Calculated properties

Crystal	Symmetry	Case	Functional	Remark	Result	experiment
Zn2Hg2CdS5 (11-20) surface	R3m	4.0 Å slab	r²SCAN	-	electron affinity 3.85 eV	-
ZrHfPbBaO6	Cm	-	DFT-LDA	doubtful	mean electron mass 0.44 electron masses	-
trirutile Bi2MgO6	-	Co dopant on a Bi site (CoBi), substitution level 1/8	r²SCAN	-	net spin moment of the cell 2 μB; largest spin moment on one atom 1.230 μB	-
PbMnTeO6	P312	F dopant on an O site (FO), 5.56% F substitution	GGA-PBEsol	not the ground state; doubtful	calculated widest gap near the Fermi level 0.689 eV	-
Li2KF3 (100) surface	I4/mmm	5.6 Å slab	r²SCAN+D3(BJ)	-	ionization potential 7.41 eV	-
Ti4GeSi	P4/mcc	(101) surface, 7.7 Å film	HSE	-	work function 3.56 eV	-
InAl3Mo2Sc	Fmm2	-	r²SCAN	-	mean distance from In to its 9 nearest neighbours 2.828 Å	-
Mo3TiS6Se2	Pmm2	-	r²SCAN+D3(BJ)	-	density of states within about 0.4 eV of the Fermi level 0.331 states/eV per atom	-
RhLaSi2 (001) surface	Cmcm	6.3 Å slab	HSE	-	density of states within about 0.2 eV of the Fermi level 0.321 states/eV per atom	-
Ti2NbHf2C5	R-3m	neutral Ti-on-Nb antisite defect (TiNb), pure-element reservoirs, 40-atom supercell	GGA-PBEsol	-	defect formation energy -0.44 eV	-
In3ScY2Se6	C2/m	-	r²SCAN+rVV10	-	calculated band gap 0.80 eV	-
6R-TaS2	-	Au dopant on a Ta site (AuTa) (site 1 of 2), substitution level 1/8	r²SCAN	doubtful: it includes the strain energy of another functional's geometry	substitution energy 4.68 eV	-
Ca3BPO3	P6_3/mmc	neutral B monovacancy (VB), pure-element reservoirs, 48-atom supercell	GGA-PBEsol	doubtful	defect formation energy 9.54 eV	-
Ti3Pt4Si4	C2/m	-	vdW-DF3-opt2	-	density of states within about 0.4 eV of the Fermi level 0.551 states/eV per atom	-
ZrSc6S8	Fm-3m	Cl dopant on a S site (ClS) (6-fold site), substitution level 1/32	PET-OMat-S (machine-learned potential)	-	substitution energy 1.24 eV	-
AuCsNH3	C2/c	Ba dopant on a Cs site (BaCs), substitution level 1/8	r²SCAN	-	mean distance from the doped site to its 14 nearest neighbours 3.376 Å; change in volume per atom -1.157 %	-
YSrSe2F (100) surface	P4/nmm	10.1 Å slab	GGA-PBEsol	-	surface energy 0.78 J/m²	-
MoNb2TaGe8	Pm	neutral Ge monovacancy (VGe) (site 6 of 8), supercell of 24 atoms	HSE	-	density of states within about 0.4 eV of the Fermi level 0.399 states/eV per atom	-
VHf4N4 (100) surface	I4/m	13.8 Å slab	BEEF-vdW	-	work function 2.96 eV	-
Mg2SiO4	P-3m1	Pd dopant on a Si site (PdSi), substitution level 1/6	BLYP	-	calculated widest gap near the Fermi level 1.645 eV; calculated gap between filled and empty levels 1.438 eV	undoped Mg2SiO4 (Pnma): optical gap = 8.4 eV (optical absorption and reflectivity)
MnHf4	I4/m	Ti dopant on a Hf site (TiHf), substitution level 1/20	r²SCAN	-	lattice constant a 7.767 Å; lattice constant c 3.226 Å; mean distance from the doped site to its 12 nearest neighbours 3.019 Å; change in volume per atom -1.190 %	-
Ni8Co4Fe (100) surface	C2/m	11.7 Å slab	GGA-PBEsol	-	surface energy 2.96 J/m²	-
Al2TaTi3C2	P3m1	Hf dopant on a Ti site (HfTi) (site 2 of 3), substitution level 1/12	HSE	-	substitution energy 0.36 eV	-
Cu4O3	I4_1/amd	Ge dopant on a Cu site (GeCu) (4-fold site), substitution level 1/16	PET-OMat-S (machine-learned potential)	-	substitution energy -0.75 eV	-
InCu4Pd7	P-1	-	HSEsol	-	density of states within about 0.4 eV of the Fermi level 0.279 states/eV per atom	-
HgCd4S3Te2	Cm	neutral Cd monovacancy (VCd) (next to 3 S and 1 Te), supercell of 30 atoms	PBEsol+D3	-	largest spin moment on one atom 0.002 μB	-
CrRu2Pt3	Amm2	-	r²SCAN-L	-	density of states within about 0.4 eV of the Fermi level 1.122 states/eV per atom	-
perovskite TiYO3	Pnma	Si dopant on an O site (SiO) (4-fold site), substitution level 1/24	GGA-PBEsol	-	density of states within about 0.4 eV of the Fermi level 0.415 states/eV per atom; spin polarisation near the Fermi level 34.83 %; net spin moment of the cell 3.99 μB; largest spin moment on one atom 0.471 μB	-
Ga3Se2S	P3m1	-	rVV10	-	calculated widest gap near the Fermi level 0.403 eV; calculated gap between filled and empty levels 0.403 eV	-
Al2GaInN3P	Cm	-	HSE	doubtful: it includes the strain energy of another functional's geometry	energy of mixing from Ga2Al2N3P and In2Al2N3P in the Cmm2 structure 14.20 meV/atom	-
GaCu2Ni3	Cmmm	-	BEEF-vdW	doubtful: it includes the strain energy of another functional's geometry	energy of formation -0.14 eV per atom	-
SnSe3 (100) surface	P2_1/m	16.8 Å slab	MS1	-	electron affinity 4.43 eV	-